Simulation summary

- intermetallic Hf<sub>5</sub>Bi<sub>4</sub> (space group I4/m): HSE06 calculated energy gap 0.00 eV
- Pt5Ga3 (space group Pbam), -1% uniaxial strain along [001]: PET-MAD-S 1.6 (machine-learned potential) volume 15.0 Å3/atom [experiment: unstrained Pt5Ga3 (Cmmm): volume 14.74 Å³/atom (diffraction)]
- ordered Ti<sub>0.25</sub>Zr<sub>0.75</sub>Co (space group Pmmm): MACE-MPA-0 (machine-learned potential) (remark: without LO-TO splitting) top zone-centre optical mode 214 cm-1
- Sr2TaO4 (space group I4/mmm): HSE06 (remark: doubtful: it includes the strain energy of another functional's geometry) ΔH<sub>f</sub> -2.88 eV atom⁻¹
- hafnium chromium nitride (HfCr<sub>2</sub>N) (space group Cmmm): r2SCAN+rVV10 (remark: doubtful: it includes the strain energy of another functional's geometry) ΔH<sub>f</sub> -0.42 eV atom⁻¹
- Al2 B2 Bi1 In1 Sb4 (space group Imm2): MACE-MPA-0 (machine-learned potential) ΔH<sub>f</sub> 0.23 eV atom⁻¹
- intermetallic Ni<sub>2</sub>Pd<sub>2</sub>Au<sub>3</sub>In<sub>2</sub> (space group P1), P1 atomic arrangement: SG4 calculated energy gap 0.00 eV
- chromium nickel arsenide (CrNi<sub>6</sub>As) (space group P4/mmm): MACE-MPA-0 (machine-learned potential) incompressibility 188 GPa
- indium tin bismuth antimonide (In<sub>4</sub>Sn<sub>4</sub>Bi<sub>3</sub>Sb) (space group P-43m): r2SCAN+rVV10 (remark: doubtful) average DOS within approximately ±0.4 eV of the Fermi level 0.311 states/eV per atom
- AlTaO4 (space group Cmcm): PBEsol incompressibility 98 GPa
- Al1 Cd1 Ga1 Pt1 Sc4 (space group R3m): r²SCAN average DOS within approximately ±0.2 eV of the Fermi level 0.456 states/eV per atom
- C7H3ClN2O2 (space group P-1), +1.6% uniaxial strain along [010], other dimensions held: HSE06+D3 nearest-neighbor distance averaged over all atoms 1.222 Å, shortest bond length from O to its first coordination sphere 1.221 Å, largest O–ligand distance in the first coordination shell 1.221 Å
- As1 Ga2 In4 P5 (space group P3m1): GFN1-xTB (tight binding) incompressibility 67 GPa
- NaSbV4O12 (space group P-1): r²SCAN electron effective mass 3.52 m_e
- intermetallic Hg<sub>4</sub>AgAl<sub>3</sub> (space group P4/mmm): r²SCAN ΔH<sub>f</sub> 0.22 eV atom⁻¹
- MgPd2 (space group Pnma): EAM (force field) (remark: doubtful: it relaxed to a cell whose proportions differ from the given one's by over 8%) volume 16.6 Å3/atom